Calculated properties

crystal, space group, case, functional, volume [Å³ per atom], expt.
NiRhZr₆, Pm3̄, -, r²SCAN+rVV10, 19.5, -
Hf₂MgC, R3m, -, MS-B86bl, 18.2, -
AlTlCu₂Se₂S₂, P1, -, SevenNet-l3i5 (machine-learned potential), 22.4, -
ZnMgCd₄Se₅Te, Cm, "(001) biaxial strain, ε = -2%", GGA-PBEsol, 27.3, -
In2Si2S3O3, P1, -, r²SCAN, 17.2, -
KNaCaSn, F-43m, -, GGA-PBEsol, 29.9, -
PdMoZr₄, P4/mmm, -, r²SCAN, 19.9, -
AlGa₂In₂Sb₅, I4̄m2, -, HSE, 31.4, -
AlInCl₆, C2, "(001) biaxial strain, ε = +0.5%", HSE06+D3, 25.6, -
FeSi-type RuSi, P213, +1.5% uniaxial strain along [001], r²SCAN, 13.1, -
HgGe₂Sn₂Te₅, Imm2, -, HISS, 29.5, -
Ga₂InBAs₄, Pm, -, GGA-PBEsol, 21.5, -
BaCu4As2, Cmmm, +1.2% biaxial strain in the (100) plane, PET-OMAD-S (machine-learned potential), 18.2, unstrained BaCu4As2 (R-3m): volume 18.09 Å³/atom (diffraction)
Ni₂ZnCa₂, Immm, -, SevenNet-l3i5 (machine-learned potential), 19.3, -
half-Heusler NiZnSb, -, -, r²SCAN, 17.0, -
RuTiK₂O₆, Amm2, -, GGA-PBEsol, 14.1, -
MnNb, Pm3̄m, -, LAK, 15.1, -
TaLiNaCsS₄, I4̄, -, SCAN0, 27.4, -
InPd₇, I4/mmm, -, HSE, 15.4, -
BiLi₂Rb₂Cs₂Sb, Pm, -, r²SCAN+D3(BJ)-ATM, 41.3, -
BaMgZnGa2, I-4m2, +1% uniaxial strain along [110], r²SCAN, 23.8, -
Mg3ZnO4, Pm-3m, +1% biaxial strain in the (001) plane, revTPSS, 9.7, -
CdCu₂GeSe₃Te, Cm, +0.5% axial strain in the [010] direction, GGA-PBEsol, 23.9, -
Ru₃CoMo₄W₂, Amm2, -, HSE, 14.8, -
La₃ZnO, Pm3̄m, -, GGA-PBEsol, 24.2, -
Ge₃SeTe₂, P3m1, "(0001) biaxial strain, ε = -1.2%", PET-OMat-S (machine-learned potential), 26.6, -
CdHf₅, P4/mmm, -, TM, 21.5, -
B19 PtV, Pmma, -, r²SCAN, 14.0, PtV (P4/mmm): volume 14.08 Å³/atom (diffraction)
BiAl₂KO₆, R3, at 8 gigapascals, r²SCAN, 10.5, -
Ga₃SbN₃As, P3m1, -, MACE-MPA-0 (machine-learned potential), 16.1, -
zinc-blende MgTe, -, -, PET-OMat-S (machine-learned potential), 34.5, MgTe (P63mc): volume 32.42 Å³/atom (diffraction)
Sn₂AgCa₃, P4/mmm, -, r²SCAN, 27.0, -